formula  space group  case  experiment  functional  remark  volume [Å³ per atom]
alpha-zirconium monosilicide  -  -  volume 17.41 Å³/atom (diffraction)  MACE-MPA-0 (machine-learned potential)  -  17.6
arsenic(III) chloride (AsCl<sub>3</sub>)  P2<sub>1</sub>2<sub>1</sub>2<sub>1</sub>  uniaxial strain ∥ [001]: -1%  -  rev-vdW-DF2  -  27.7
CuGaSi  P-43m  -  -  PET-OMat-S (machine-learned potential)  -  16.1
Pb5S4Se  I4/mmm  at 4.5 GPa  -  r2SCAN  -  25.3
PbSnAs<sub>2</sub>  R3m  -  -  PBE+D3(BJ)  -  33.6
Ba<sub>2</sub>Na<sub>2</sub>CS  P-6m2  -  -  PBEsol  -  24.6
Nb<sub>2</sub>W<sub>3</sub>C<sub>2</sub>N<sub>3</sub>  P-6m2  under biaxial strain of +1% in the (0001) plane  -  r2SCAN  -  10.8
LiAg<sub>3</sub>Br<sub>4</sub>  C2/m  -  -  PBE  -  24.2
YN  P63/mmc  -  YN (Fm-3m): volume 14.50 Å³/atom (diffraction)  PBEsol  -  16.8
V3MoO6  R3  -  -  PET-OMat-S (machine-learned potential)  -  11.2
NaRb<sub>3</sub>H<sub>4</sub>  Pmmm  uniaxial strain ∥ [010]: +0.5%  -  CHGNet 0.3.0 (machine-learned potential)  -  23.6
Ga<sub>3</sub>P<sub>2</sub>Sb  I-4m2  under biaxial strain of -3% in the (110) plane  -  PBEsol  -  21.9
Al<sub>5</sub>P<sub>2</sub>As<sub>2</sub>Sb  I-4m2  -  -  LDA  -  22.6
rutile hafnia  -  -  HfO2 (P21/c): volume 11.53 Å³/atom (diffraction)  PW91  -  12.7
RbAgBi2O4  C2  -  -  PBE  -  25.4
ZrGe2O6  C222  -  -  PBEsol  -  19.5
wurtzite gallium(III) nitride  -  under biaxial strain of +2.4% in the (10-10) plane  unstrained GaN (P63mc): volume 11.52 Å³/atom (diffraction)  GFN1-xTB (tight binding)  -  13.4
1T-vanadium dichloride  P-3m1  -  -  PET-OMat-S+D3(BJ) (machine-learned potential)  not the ground state  20.8
KLiTa2O6  R3  -  -  PBEsol  -  15.1
1T-SnSe2  P-3m1  -0.75% uniaxial strain along [0001]  unstrained SnSe2 (P-3m1): volume 25.74 Å³/atom (diffraction)  MACE-MPA-0+D3(BJ) (machine-learned potential)  -  25.6
cubic strontium hafnate  -  pressurized to 6 GPa  -  PBE  -  13.7
KFeTe<sub>2</sub>  C2/c  -  -  PET-OMat-S (machine-learned potential)  -  33.1
RuCu<sub>2</sub>Al<sub>6</sub>  Cmcm  -  -  PBE  -  16.6
brookite TiO2  Pbca  +1.6% biaxial strain in the (010) plane  unstrained TiO2 (Pbca): volume 10.72 Å³/atom (diffraction)  MACE-MPA-0+D3(BJ) (machine-learned potential)  -  11.0